DFT results

crystal  symmetry  system  theory  remark  result  experiment
ZrSe2  P-3m1  -  HSE  doubtful: the step to a band edge, which was taken from another method's bands, may not hold here  computed smallest direct gap 1.682 eV  smallest direct gap 1.61 eV
SrGeMoO6  P312  -0.75% biaxial strain in the (11-20) plane  HSE06@PBE  -  computed band gap 3.67 eV  -
Sr3SnTiO7  I4mm, No. 107  -  MACE-MPA-0 (machine-learned potential)  -  volume 14.0 Å³/atom  -
ordered ZnS0.5Se0.5  P63mc, No. 186  -  Stillinger-Weber (force field)  -  volume 21.4 Å³/atom  -
BiSbTe3  -  sheet, +2.4% in-plane biaxial strain  PBEsol+D3  -  energy relative to the unstrained cell 8.203 meV/atom; mean in-plane stress, positive in tension 1.766 N/m  -
Mg2ScV  Pmmm, No. 47  ferromagnetic order  GGA-PBEsol  -  net magnetic moment 0.74 μB/atom  -
ordered ZnGe0.5Si0.5N2  P21, No. 4  (100) in-plane biaxial strain of +4.5%  GGA-PBE  -  energy relative to the unstrained cell 47.98 meV/atom; mean in-plane stress, positive in tension 14.50 GPa  -
Fe2HfSi2  Pbcm, No. 57  -  GGA-PBE  -  longest distance from Hf to its first shell of neighbours 3.336 Å  -